HISS+SOC run on RuPtCuAl3 in Amm2 finished: near-Fermi-level density of states (DOS, window half-width ≈ 0.2 eV) = 0.377 states/eV per atom
DFT-LDA run on AlZrSr₂O₆ in Fm3̄m finished: mean atomic volume = 12.0 A^3/atom
HSE03 run on RhY in P6₃/mmc finished: lowest zone-center optical phonon frequency (negative if imaginary) = 119.2 1/cm
DFT (PBEsol) run on BiZn₂Ca₂Ba₂As₃ in Cm finished: enthalpy of formation = -0.92 eV atom⁻¹
DFT (PBEsol) run on TiSi₃C₄ in P3m1 finished: elastic constant C13 = 83.85 GPa, elastic constant C33 = 450.2 GPa, elastic constant C44 = 38.37 GPa, Poisson's ratio (Voigt–Reuss–Hill average) = 0.306, polycrystalline longitudinal sound velocity = 9.767 km/s, transverse elastic wave velocity in the polycrystal = 5.166 km/s
Stillinger-Weber (force field) run on zinc-blende gallium nitride in F4̄3m, +2.4% biaxial strain parallel to (110), zero out-of-plane strain finished: ΔE vs. the undeformed cell = 19.61 meV per atom, mean biaxial stress (tension positive) = 10.97 GPa
hybrid DFT (HSE06) run on barium yttrium tantalate (Ba₂YTaO₆) in C2/m, fixed Ba₂LaTaO₆ cell finished: calculated minimum direct band gap = 4.827 eV; vs measured: unstrained Ba2YTaO6 (Fm-3m): band gap 4.6 eV (powder, diffuse reflectance)
DFT (r2SCAN) run on PbBaF₂Br₂ in P4mm (remark: without LO-TO splitting) finished: highest optical phonon frequency at Γ = 268 1/cm
DFT (PBEsol) run on SnPt₅ in P6̄2m finished: near-Fermi-level density of states (DOS, window half-width ≈ 0.2 eV) = 0.807 states/eV per atom, G_H = 49.62 GPa, VRH Young's modulus = 139.4 GPa, elastic constant C11 = 335.7 GPa, elastic constant C12 = 212.2 GPa, elastic constant C13 = 194.9 GPa
hybrid DFT (HSE06) run on ordered Mg₀.₅Zn₁.₅LaAl₂ in P4̄m2 finished: lowest zone-center optical phonon frequency (negative if imaginary) = 77.27 1/cm
HSE06+D3 run on BSF in Amm2 finished: calculated minimum direct band gap = 4.067 eV
OFR2 run on SnMoW in I4/mmm, P = 1.5 GPa finished: calculated electronic band gap = 0.00 eV
WC run on Zr3NbGa2C2 in P3m1 finished: calculated electronic band gap = 0.00 eV
HISS run on Ga₂NbZr₃N₂ in P3m1 finished: calculated electronic band gap = 0.00 eV
MACE-MPA-0 (machine-learned potential) run on Al3B2P3As2 in R3m, +1.5% biaxial strain in the (0001) plane finished: mean atomic volume = 18.4 A^3/atom
DFT (PBEsol) run on TaNi in P4/nmm finished: Debye temperature derived from elastic moduli = 343.0 K
DFT (PBEsol) run on TaCuCo4 in F-43m finished: enthalpy of formation = -0.10 eV atom⁻¹
DFT (r2SCAN) run on Cu10InSn in C2/m, -0.8% biaxial strain in the (010) plane finished: lattice constant a = 7.678 angstrom, lattice constant b = 7.770 angstrom, unit cell dimension c = 5.567 angstrom, crystal density = 9.250 g/cc, average nearest-neighbor distance = 2.536 angstrom, d_min(Sn–first shell) = 2.631 angstrom
mBEEF run on Y2PtCd in Fm-3m finished: near-Fermi-level density of states (DOS, window half-width ≈ 0.2 eV) = 0.532 states/eV per atom, average v_F = 5.310 10⁵ m/s
MACE-MPA-0 (machine-learned potential) run on PdVGe in P6̄2m (remark: not the ground state; doubtful: it relaxed to a cell whose proportions differ from the given one's by over 8%) finished: enthalpy of formation = -0.32 eV atom⁻¹
hybrid DFT (HSE06) run on AuTiZr₂ in P4/mmm, fixed Zr₂TiCu cell finished: calculated electronic band gap = 0.00 eV
DFT (PBEsol) run on Cu2GaAlTe4 in I-4 (remark: without LO-TO splitting) finished: highest optical phonon frequency at Γ = 301 1/cm
r²SCAN+rVV10 run on Ni₂LaP₂ in I4/mmm, P = 6 GPa finished: near-Fermi-level density of states (DOS, window half-width ≈ 0.2 eV) = 0.350 states/eV per atom
PET-MAD-S 1.6 (machine-learned potential) run on ZnAgAu₂ in P4/mmm (remark: without LO-TO splitting) finished: highest optical phonon frequency at Γ = 166 1/cm
PET-OMAD-S (machine-learned potential) run on GaZn₂Cu in Pmm2 finished: G_H = 16.69 GPa, VRH Young's modulus = 47.28 GPa, Poisson's ratio (Voigt–Reuss–Hill average) = 0.416, polycrystalline longitudinal sound velocity = 3.807 km/s, transverse elastic wave velocity in the polycrystal = 1.440 km/s, Debye temperature derived from elastic moduli = 203.7 K
r²SCAN+rVV10 run on WReSe₂Te₂ in P3m1 finished: lowest zone-center optical phonon frequency (negative if imaginary) = 21.50 1/cm
PET-OMat-S (machine-learned potential) run on MoP2 in Cmc21, -1% uniaxial strain along [100] finished: ΔE vs. the undeformed cell = 0.947 meV per atom, σ_uniaxial (tensile > 0) = -2.102 GPa
AM05 run on Pt2NiCuAl2 in R3m finished: mean atomic volume = 16.0 A^3/atom
hybrid DFT (HSE06) run on ordered Cs₀.₅Rb₁.₅PtH₂ in Amm2 finished: calculated electronic band gap = 1.95 eV
PET-OMAD-S (machine-learned potential) run on TlCaN in P4/nmm (remark: without LO-TO splitting) finished: highest optical phonon frequency at Γ = 587 1/cm
DFT (r2SCAN) run on Ag2ZnPbTe4 in I-4 finished: crystal density = 6.280 g/cc, average nearest-neighbor distance = 2.716 angstrom, lattice constant a = 6.452 angstrom, unit cell dimension c = 12.69 angstrom, Te-site bond length averaged over the 4 nearest neighbours = 2.781 angstrom
DFT (PBEsol) run on TaAlCa₂O₆ in R3̄ finished: calculated minimum direct band gap = 4.341 eV